| formula | space group | case | theory | remark | result | lab value |
|---|---|---|---|---|---|---|
| barium strontium oxide (BaSr2O3) | P-3m1 | Ni_Sr center | r2SCAN with HSE06 band edges | - | number of unpaired electrons per defect of charge +1 3; number of unpaired electrons per defect of charge 0 2; number of unpaired electrons per defect of charge -1 1; number of unpaired electrons per defect of charge -2 0.00 | - |
| zinc telluride (ZnTe) | - | P_Te-P_Te | HSE06 | shallow levels aren't counted | highest stable q 1 e; most negative stable charge state -2 e | - |
| hafnium zirconium oxide (HfZrO4) | Pc | Y_Zr-Mg_Hf, an ordered alloy | HSE06 | the host may rearrange around Mg_Hf–Y_Zr(0); the host may rearrange around Mg_Hf(0) | association energy (neutral pair from neutral constituents, energy released on pairing) 0.94 eV | - |
| Co6GaAl5 | Cmmm | neutral Ga vacancy, Ga-rich | r2SCAN | ends as Co on Ga's site beside a vacancy of Co | E_f 2.25 eV | - |
| copper zinc tin sulfide (Cu2ZnSnS4) | Pmn21 | N_S center, site 2a at 0 0.67 0.38 | r2SCAN with HSE06 band edges | further charges may be stable | number of unpaired electrons per defect of charge 0 1; number of unpaired electrons per defect of charge -1 0.00 | - |
| Ca4Ta2O9 | P21/c | (001) surface, ending in half a plane of Ca over O, from the bulk band edges | HSE06 | - | electron affinity χ -0.57 eV | - |
| monoclinic CuF2 | - | (1 1 -1) facet, outermost layer F, subsurface F and 2 Cu | r2SCAN | - | F surface-atom displacement along the outward normal, referenced to the slab center -0.08 Å | - |
| In4AsP3 | P-43m | Se on P's site, in the growth that favours it most | r2SCAN+rVV10 with HSE06 band edges | further charges may be stable | E_form (E_F at midgap) -0.18 eV | - |
| Zr5GaSn3 | P63/mcm | (0001) surface, ending in Zr3Sn3 over Zr2Ga | r2SCAN | - | vacuum work function 4.09 eV | - |
| bromellite (BeO) | - | - | r2SCAN with HSE06 band edges | only lower bounds | p-type limit of E_F − E_V 0.71 eV; n-type doping limit below the CBM 2.47 eV | - |
| monoclinic HfO2 | - | Sr_Hf-Si_Hf | HSE06 | some electrons of Si_Hf–Sr_Hf(-4) may be the host's own; some electrons of Si_Hf(-2) may be the host's own | association energy (n-type limit, E_F = E_c, energy released on pairing) -0.24 eV | - |
| cadmium beryllium sulfide (Cd3BeS4) | P-43m | - | r2SCAN with HSE06 band edges | - | p-type limit of E_F − E_V 0.19 eV | - |
| A15 V3Ga | - | (1 0 0) facet, outermost layer a half layer of V, subsurface V2Ga | r2SCAN | - | vacuum work function 3.93 eV | - |
| bismuth zinc vanadium oxide (BiZn2VO6) | P-1 | F_O center, site 2i at 0.36 0.19 0.49 | HSE06 | further charges may be stable | transition level ε(0/+1) measured from the VBM 3.10 eV; transition level ε(0/+1) measured down from the CBM 0.95 eV | - |
| CoPdO2 delafossite | - | neutral V_O center, O-rich | r2SCAN+U | - | E_f 4.17 eV | - |
| CaAl4S7 | Pmn21 | Ca vacancy | r2SCAN with HSE06 band edges | further charges may be stable | zero-phonon line for electron capture in charge state -1 2.85 eV; Franck–Condon relaxation energy on electron trapping by the -1 charge state 0.40 eV; mean energy of the phonons coupled to electron capture by a center of charge -1 48 meV; Huang–Rhys factor S (lower bound, electron capture, q = -1) 8.2; classical barrier for nonradiative electron capture in the -1 charge state 3.78 eV; E_em (radiative e⁻ capture, initial charge -1) 2.45 eV | - |
| MgCN2 | P63/mmc | Li on Mg's site, in the growth that favours it most | r2SCAN with HSE06 band edges | further charges may be stable | E_form (E_F at midgap) 0.95 eV | - |
| MoTe2 | P21/m | - | r2SCAN+rVV10 | - | NN Mo–Te separation 2.70 Å | - |
| Sm2BiO2 | I4/mmm | - | r2SCAN | - | volume per atom 21.5 Å3/atom | - |
| CdC4N2H4Cl2 | C2/m | V_Cd center | r2SCAN+rVV10 with HSE06 band edges | further charges may be stable | transition level ε(−2/−1) measured from the VBM 1.81 eV; transition level ε(−2/−1) measured down from the CBM 2.03 eV | - |
| Zr0.75Sc2.25Fe2Si3 | Cmcm | random substitutional alloy | r2SCAN | - | volume per atom 16.0 Å3/atom | - |
| Sr7Zr(BO3)6 | R-3 | Al on Zr's site | r2SCAN with HSE06 band edges | further charges may be stable | zero-phonon line for electron capture in charge state 0 4.16 eV; Franck–Condon relaxation energy on electron trapping by the 0 charge state 1.35 eV; mean energy of the phonons coupled to electron capture by a center of charge 0 78 meV; Huang–Rhys factor S (lower bound, electron capture, q = 0) 17.2; classical barrier for nonradiative electron capture in the 0 charge state 1.46 eV; E_em (radiative e⁻ capture, initial charge 0) 2.81 eV | - |
| copper zinc tin selenide (Cu2ZnSnSe4) | I-42m | - | r2SCAN | - | volume per atom 23.1 Å3/atom | volume = 22.93 Å³/atom (diffraction) |
| Aurivillius-phase Bi2W2O9 | Pbcn | (1 0 0) facet, outermost layer a half layer of O, subsurface O and W, from the bulk band edges | HSE06 | - | electron affinity χ 5.24 eV | - |